Calculated properties

As measured, Gd2O3 (C2/m) has an optical gap of 5.1 eV (roughly, at an unstated temperature, by electron energy-loss spectroscopy, on a thinned polycrystal). Within DFT-r2SCAN, monoclinic Gd2O3 (C2/m) is found to have a calculated band gap of 3.99 eV.

Within r2SCAN+rVV10, LaAgCdAs2 (P3m1) is found to have a shear modulus of elasticity of 30 GPa and a modulus of elasticity in tension of 80 GPa.

Within r2SCAN+rVV10, the (331) surface plane of half-Heusler LiMgP (F-43m) is found to have a γ_surf of 0.92 J m-2.

Sn2GeO6 (P42/mnm) was studied in r2SCAN+rVV10, where its compression modulus equals 227 GPa.

2H-lanthanum(II) bromide was studied in DFT-HSE06, where its calculated minimum direct band gap equals 1.66 eV.

Within DFT-r2SCAN, the (102) surface plane of BeGa₂SiN₄ (I-4) is found to have a γ_surf of 2.34 J m-2.

Within DFT-r2SCAN, SrLuCuS₃ (Cmcm) is found to have a calculated minimum direct band gap of 1.75 eV.

Within DFT-r2SCAN, the (110) surface plane of Fe₂VSi (Fm-3m) is found to have an E_ad of F using r²SCAN of -1.275 eV.

The (100) surface plane of Ni₅Se₈ (F-43m) (no spin) was studied in r2SCAN+rVV10, where its workfunction equals 5.28 eV.

HfOsAs (F-43m) was studied in DFT-r2SCAN, where its formation enthalpy equals -0.37 eV/atom.

The (310) surface plane of Sc₂Au₂Sn (P4/mbm) was studied in DFT-r2SCAN, where its γ_surf equals 1.18 J m-2.

Within DFT-r2SCAN, the (11-22) surface plane of AlB2-type lutetium diboride (P6/mmm) is found to have a γ_surf of 2.45 J m-2.

Zr₄IrCu (I422) was studied in DFT-r2SCAN, where its compression modulus equals 132 GPa.

Within DFT-r2SCAN, GdNi2Al (P63/mmc) is found to have a compression modulus of 95 GPa.

Within DFT-r2SCAN, the (10-10) surface plane of Mn₂GaC MAX phase (remark: on (10−10), next to Ga and Mn) is found to have an activation barrier E_a for N₂(ads) dissociation calculated with the r2SCAN functional of 2.50 eV, an E_a(N₂(g) dissociative adsorption, r2SCAN) of 2.41 eV, a r²SCAN co-adsorption energy of adjacent N₂ fragments of 0.43 eV and a TS energy for N₂ bond scission calculated with the r2SCAN meta-GGA of 2.410 eV.

Within DFT-r2SCAN, LiTa3O8 (P21/c) is found to have a separation between the self-trapped electron level and the bottom of the conduction band of 0.67 eV and an energy gain on self-trapping of an excess electron of 0.24 eV.

Within DFT-r2SCAN, the (211) surface plane of Lu₂Zr₂O₇ pyrochlore (remark: perhaps lowered by a distortion) is found to have a γ_surf of 1.39 J m-2.

Within DFT-r2SCAN, BaUO4 (Pbcm) is found to have a static dielectric constant ε_0 of 15.2.

SrCe₂Cu₄Ge₄ (Immm) was studied in r2SCAN+rVV10, where its density ρ equals 7.29 g/cm3, its energy relative to competing phases equals 47 meV per atom, its cohesive energy equals 4.49 eV/atom and its D(E_F) equals 0.74 per eV per atom.

The (011) surface plane of La₂Pd₃Cd (Pmc2₁) was studied in DFT-r2SCAN, where its γ_surf equals 1.05 J m-2.

D03 FeCo₃ was studied in DFT-r2SCAN, where its shear modulus of elasticity equals 104 GPa and its modulus of elasticity in tension equals 267 GPa.

Within DFT-HSE06, RbCu₂TaTe₄ (Ama2) is found to have a calculated minimum direct band gap of 1.79 eV.

Within DFT-r2SCAN, Pt₄Cu₇ (P-1) is found to have a density ρ of 14.17 g/cm3, an energy relative to competing phases of 39 meV per atom, a cohesive energy of 4.67 eV/atom and a D(E_F) of 0.46 per eV per atom.

The (151) surface plane of HoGeSi (Cmcm) was studied in DFT-r2SCAN, where its workfunction equals 3.52 eV.

Within r2SCAN+rVV10, the (100) surface of Sc3PbN (Pm-3m) is found to have a γ_surf of 1.27 J m-2.

Within DFT-r2SCAN, AgSb₂ (C2/c) is found to have a magnetization M of 0.00 Bohr magnetons per atom.

Within DFT-r2SCAN, Mn₂FeWO₆ (R3) is found to have a formation enthalpy of -1.98 eV/atom.

Within DFT-r2SCAN, Al48HfGe11O96 (C2/m) is found to have a formation enthalpy of -2.99 eV/atom.

Within an estimate of Ce³⁺'s light (r2SCAN+U ΔSCF and a learned potential's force constants), LiYI4 (P2/m) is found to have an estimated Stokes shift of the Ce³⁺ emission of 0.21 eV and an est. emission FWHM per band (Ce³⁺ doublet, 300 K) of 177 meV.

Within r2SCAN+rVV10, Hg₇Cd₂₄RhTe₃₂ (P-43m) is found to have a maximum local magnetic moment of 1.49 μ_B, a magnetization of 0.00 T and an energy gain of the FM state over the most stable alternative spin configuration of -14 meV per magnetic atom.

Within DFT-r2SCAN, the (112) surface plane of TmNiIn₄ (Cmcm) is found to have a r²SCAN adsorption energy E_ads of molecularly adsorbed H₂S of -0.97 eV.

Within DFT-r2SCAN, the (001) surface of Pd13B2 (P-1) is found to have a γ_surf of 1.70 J m-2.